Simulation summary

compound; symmetry; method; atomic volume [Å³ per atom]; experiment
AuBO2; C2/c; r2SCAN+D3(BJ); 13.0; -
Y3NiSn5; P-62m; r2SCAN+rVV10; 24.1; -
BeMg₂S₂Se; No. 8; r2SCAN; 20.9; -
orthorhombic BCr; -; PET-OMat-S (machine-learned potential); 8.3; volume 8.55 Å³/atom (diffraction)
Ni₉YZr₂; No. 166; HSE06; 13.4; -
Co₂IrTaV; No. 65; r2SCAN; 13.0; -
Cu₅Ru; No. 6; r2SCAN; 11.9; -
AsPt₂SnSr; No. 11; r2SCAN; 21.4; -
PbGeO4; Pnc2; MACE-MPA-0 (machine-learned potential); 12.0; -
AgAuCs₆O₂; No. 187; r2SCAN; 39.2; -
AgAsLi₂S₄; No. 121; PBEsol; 20.3; -
F₄Fr₂Mg; No. 139; HSE06; 20.0; -